Simulation summary

Compound; Symmetry; Case; Theory; Result; experiment
TaNbCN; R3m; -; PBEsol; "lattice constant a 3.125 angstrom; unit-cell edge length c 15.35 angstrom; calculated density 11.51 g/cm^3; mean nearest-neighbour distance 2.178 angstrom; shortest interatomic contact 2.152 angstrom"; -
Mg2CdSe2S; Cmc21; -; HSE06+D3(BJ); "calculated largest energy gap near the Fermi level 3.163 eV; calculated HOMO-LUMO energy gap ΔE_HL 3.163 eV"; -
MgCd4Se5; I-4m2; -; PBE+D3(BJ); m_e* 0.10 mₑ; -
B20 RuSi; -; neutral H interstitial, 32-atom cell; PBEsol; "calculated largest energy gap near the Fermi level 0.286 eV; calculated HOMO-LUMO energy gap ΔE_HL 0.000 eV"; undoped RuSi (P213): band gap = 0.31 eV (activated resistivity)